DFT results

cadmium(II) telluride by r²SCAN+D4 -> cell volume per atom 34.8 Å³ per atom; vs measured: volume = 34.01 Å³/atom (diffraction)